First-principles data

DFT-r2SCAN gives lead metastannate (C2/c) a lattice constant a of 9.950 Å, a lattice constant b of 5.773 Å and a lattice constant c of 9.984 Å. DFT-r2SCAN predicts that GaIn4As3Sb2 (R3m) has a lattice constant a of 4.391 Å and a lattice constant c of 53.95 Å. r2SCAN+D3(BJ) predicts that SnGeSSe3 (P21/m) has a lattice constant a of 6.150 Å, a lattice constant b of 3.675 Å and a lattice constant c of 12.68 Å. DFT-r2SCAN predicts that CoCuAl4 (P3m1) has a lattice constant a of 2.773 Å and a lattice constant c of 12.42 Å. DFT-r2SCAN predicts that NiVSrAs2 (I-4m2) has a lattice constant a of 3.973 Å and a lattice constant c of 12.51 Å. DFT-HSE06 gives BaMgGe (P213) a lattice constant a of 7.277 Å, a density of 4.038 g/cm³, a mean distance to the nearest neighbour of 2.921 Å and a shortest distance between two atoms of 2.695 Å. As measured, BaMgGe (anti-PbFCl type, P4/nmm) has a density of 4.56 g/cm³ (from cell volume, X-ray). DFT-r2SCAN gives Au2InSb (P4/mmm) a lattice constant a of 4.011 Å, a lattice constant c of 5.723 Å, a density of 11.37 g/cm³, a mean distance to the nearest neighbour of 2.836 Å and a shortest distance between two atoms of 2.836 Å. DFT-r2SCAN predicts that Tl substituting for In (site 2 of 2) in KInBr3 (P-3) (1 in 8) has a lattice constant a of 8.595 Å, a lattice constant c of 10.88 Å, a mean distance from the doped site to its 4 nearest neighbours of 2.748 Å and a change in volume per atom of 0.094 %. DFT-r2SCAN predicts that CuThAsO (P4/nmm) has a lattice constant a of 3.965 Å and a lattice constant c of 8.465 Å. In the lab, CuThAsO (P4/nmm) shows a = 3.961 Å. DFT-r2SCAN gives La2Pd3AuSb4 (C222) a lattice constant a of 6.679 Å, a lattice constant b of 20.14 Å and a lattice constant c of 10.46 Å. r2SCAN+D3(BJ) gives Zn(Ta) in 1T-tantalum disulphide (11.1% Zn substitution) a lattice constant a of 3.404 Å, a lattice constant c of 5.883 Å, a mean distance from the doped site to its 6 nearest neighbours of 2.495 Å and a change in volume per atom of 1.853 %. DFT-r2SCAN gives Pt(Rh) in InZnRhSr (R3m) (sublattice concentration 1/8) a lattice constant a of 4.408 Å, a lattice constant c of 17.38 Å, a mean distance from the doped site to its 6 nearest neighbours of 2.693 Å and a change in volume per atom of 0.158 %. DFT-r2SCAN gives Zn2MgTe3 (I-4m2) a lattice constant a of 4.394 Å and a lattice constant c of 18.81 Å. DFT-r2SCAN gives MgRu2Ge2 (I4/mmm) a lattice constant a of 4.212 Å and a lattice constant c of 9.550 Å. DFT-r2SCAN gives Zr2HfC2N (P3m1) a lattice constant a of 3.288 Å and a lattice constant c of 8.064 Å. DFT-r2SCAN gives Cd substituting for Sn (next to 2 Ag, 1 Au and 3 Pd) in Pd3Au2AgSn6 (C2/m) (1 in 18) a lattice constant a of 13.40 Å, a lattice constant b of 4.181 Å, a lattice constant c of 9.167 Å, a mean distance from the doped site to its 6 nearest neighbours of 2.823 Å and a change in volume per atom of -0.321 %. DFT-r2SCAN gives Y substituting for Ag in L12 Pt3Ag (Pm-3m) (12.5% Y) a lattice constant a of 3.987 Å, a mean distance from the doped site to its 12 nearest neighbours of 2.852 Å and a change in volume per atom of 1.395 %. DFT-r2SCAN gives Al4Mo (Cm) a lattice constant a of 5.236 Å, a lattice constant b of 17.69 Å, a lattice constant c of 5.191 Å, a density of 4.285 g/cm³, a mean distance to the nearest neighbour of 2.606 Å and a β of the conventional cell of 99.67 °. When Al4Mo (Cm) is measured, the density is 4.287 g/cm³ (X-ray). DFT-r2SCAN predicts that Sn substituting for Ga in Ga6Ge5 (R-3c) (1 in 36) has a lattice constant a of 11.56 Å, a lattice constant c of 11.62 Å, a mean distance from the doped site to its 5 nearest neighbours of 2.750 Å and a change in volume per atom of 1.347 %. DFT-r2SCAN gives S(O) (site 2 of 8) in AlW3O8 (P-1) (sublattice concentration 1/32) a lattice constant a of 4.861 Å, a lattice constant b of 5.650 Å, a lattice constant c of 9.375 Å, a mean distance from the doped site to its 3 nearest neighbours of 2.279 Å and a change in volume per atom of 2.329 %. DFT-r2SCAN gives Ni4Cu3Al (Pmm2) a lattice constant a of 2.559 Å, a lattice constant b of 8.084 Å and a lattice constant c of 4.296 Å. DFT-r2SCAN predicts that Cu substituting for Au in LaAuSi (P63/mmc) (25% Cu) has a lattice constant a of 4.329 Å, a lattice constant c of 8.503 Å, a mean distance from the doped site to its 3 nearest neighbours of 2.499 Å and a change in volume per atom of -1.788 %. DFT-PBEsol gives a (110)-oriented film of CuAgLa (~8 Å thick, indexed on the ordered crystal's axes) a lattice constant a of 5.494 Å, a lattice constant b of 6.210 Å, a mean distance to the nearest neighbour of 2.662 Å and a height between the outermost atoms of 6.663 Å. DFT-HSE06 gives Ga3In2P2Sb3 (Cm) a lattice constant a of 14.13 Å, a lattice constant b of 4.264 Å, a lattice constant c of 10.38 Å, a density of 5.261 g/cm³, a mean distance to the nearest neighbour of 2.499 Å and a β of the conventional cell of 119.1 °.